DFT results

PBEsol+DMFT gives Mn₂Ni₃Ge in R3̄m a largest paramagnetic-state d-shell local moment at long times of 3.739 μB and a maximum equal-time d-shell moment of 3.857 μB.
DFT-LDA predicts that PtRh2S4 in I41/amd has a density of electronic states g(E) within roughly 0.4 eV on either side of the Fermi level of 0.518 states/eV per atom.
HSE06+D3 predicts that an isolated sheet of Ga₃TeSeS in Cm (number of layers: 1) (remark: doubtful) has an EA of 3.38 eV.
SG4 gives MoW3 in Fm-3m a density of electronic states g(E) within roughly 0.4 eV on either side of the Fermi level of 0.508 states/eV per atom, a G_VRH of 151.8 GPa, a Hill Young's modulus E_H of 392.5 GPa, a ΔE_mix vs. Im3̄m Mo and Im3̄m W of -5.024 meV/atom, a Hill-averaged Poisson ratio of 0.293 and a longitudinal sound speed in the polycrystalline material of 5.493 km/s.
GGA-PBEsol gives BaAgBiS3 in P21/m (remark: doubtful) a hole effective mass (harmonic mean over directions) of 1.410 m_e.
r²SCAN+rVV10 predicts that Ti₂PtSe₆ in P3̄1m (remark: doubtful: the gap is so narrow that the bands may be inverted) has a hole effective mass (harmonic mean over directions) of 0.266 m_e.
As measured, undoped GaSe (hexagonal layered, P-6m2) has a band gap of 2.01 eV (300 K, photoluminescence). HSE gives the Pt(Se) defect (site 2 of 2) in ε-GaSe (substitution level 1/16) a theoretical maximum gap around the Fermi energy of 1.375 eV and a theoretical E_gap (HOMO-LUMO) of 1.375 eV.
r²SCAN gives Nb9AlB17 in C2/m (close pair) a density of electronic states g(E) within roughly 0.4 eV on either side of the Fermi level of 0.333 states/eV per atom and a pairwise interaction energy ΔE_int (positive = repulsive) of 0.372 eV.
GGA-PBEsol gives the In₅P₄As(112̄0) surface in R3̄m (3.9 Å thick film) a work function of 4.68 eV.
DFT-LDA predicts that PbGe3STe2Se in Cm (remark: doubtful: the cell and its end members may not have kept one structure) has a mixing energy relative to PbGe₃SSe₃ and PbGe₃STe₃ in the Cm structure of 6.599 meV/atom.
GGA-PBEsol predicts that the Ca(Ba) defect (site 2 of 2) in Ba₃Fe₂AlO₉ in P3̄m1 (substitution level 1/9) (remark: doubtful: the cells may differ in a second way, such as a distortion that only some of them made, so their differences needn't come from the stated change) has a substitution energy E_sub of -0.11 eV.
HSE gives the Pt₅Sn(100) surface in Cmmm (10.0 Å thick film) a work function of 5.24 eV.
r²SCAN gives Zn substituting for Al in Pt2Al in Pnma (1 in 8) a substitution energy E_sub of 1.33 eV.
GGA-PBEsol predicts that GaAl₄As₄Sb in C2 has a hole effective mass (harmonic mean over directions) of 0.206 m_e.
MS-PBEl predicts that the Te(Cl) defect (site 1 of 2) in Cs₄AuHCl₂ in P2/m (substitution level 1/8) (remark: doubtful: it includes the strain energy of another functional's geometry) has a substitution energy E_sub of 3.07 eV.
vdW-DF-C09 gives Pd₆Pt₂In in Immm (remark: doubtful: it includes the strain energy of another functional's geometry) a heat of formation of -0.22 eV per atom.